Calculated properties

crystal; space group; theory; remark; calculated band gap [eV]; expt.
Cd2Si2AsP3; No. 5; DD-RSH-CAM with spin-orbit coupling; -; 1.92; -
Be2SiS2Br4; No. 72; HSE; -; 4.59; -
chalcopyrite zinc tin arsenide; No. 122; HSE; -; 0.70; band gap = 0.75 eV
InNHCl; P-3m1; HSE06+D3; -; 3.19; -
CdGaPS; R3m; HSE06+D3; -; 2.33; -
Tl2Cd27Be6S35 (thallium cadmium beryllium sulfide); No. 1; r2SCANh; -; 1.04; -
In3AsSe6; No. 2; HSE06+D3; -; 0.99; -
SrCaSi (strontium calcium silicide); No. 62; an optimally tuned hybrid with spin-orbit coupling; -; 0.81; -
ScTlGeS4; No. 4; HSE; -; 2.60; -
aluminum phosphide; No. 10; an optimally tuned hybrid; -; 2.29; AlP (zincblende, F-43m): band gap = 2.4 eV (indirect)
SrPd3Se4 (strontium palladium selenide); No. 223; HSE; -; 0.00; -
TaTi7Hf3GdO24; No. 6; HSE; -; 4.80; -
Sr2PdO3 (strontium palladium oxide); No. 25; r2SCAN+rVV10; -; 0.25; -
Al2PuN3 (aluminum plutonium nitride); No. 36; HSE; -; 1.64; -
CsTbTeCl2; Pnma; HSE; 4f levels left out; 2.59; -
PbMgI4 (lead magnesium iodide); No. 10; HSE; -; 3.34; -
Na2S2O7; P-1; DD-RSH-CAM; -; 10.84; -
SrCaTi2O6 (strontium calcium titanium oxide); No. 63; r²SCAN; -; 2.49; -
In8Ga3N11 (indium gallium nitride); No. 36; DD-RSH-CAM with spin-orbit coupling; -; 1.23; -
Al2Mg2Ca3Li2N6; No. 14; HSE; -; 3.85; -
hollandite titanium dioxide; -; r2SCAN+U; -; 3.15; TiO2 (I41/amd): band gap = 3.4 eV
Y2GeO4; No. 12; GGA-PBEsol; -; 1.08; -
MgBe2P2O8; No. 165; HSE; -; 7.86; -
SrPH; No. 11; HSEsol; -; 1.27; -
Hg2BF7; No. 12; HSE06+D3; -; 3.99; -
Cd3Se2S; No. 71; HSE06 with spin-orbit coupling; -; 0.42; -
CsLiCdSe2; I-4m2; HSE; -; 2.67; -
Bi2Ge3Se6; No. 160; HSE06 with spin-orbit coupling; -; 0.00; -
Cd2TiTe4 (cadmium titanium telluride); No. 82; HSE; -; 1.25; -
calcium tetrafluoroborate; No. 62; HSE; -; 10.61; -
CuCaSrLi2PN4; No. 4; HSE; -; 3.02; -
Y2NiSb2 (yttrium nickel antimonide); No. 122; HSE; -; 0.00; -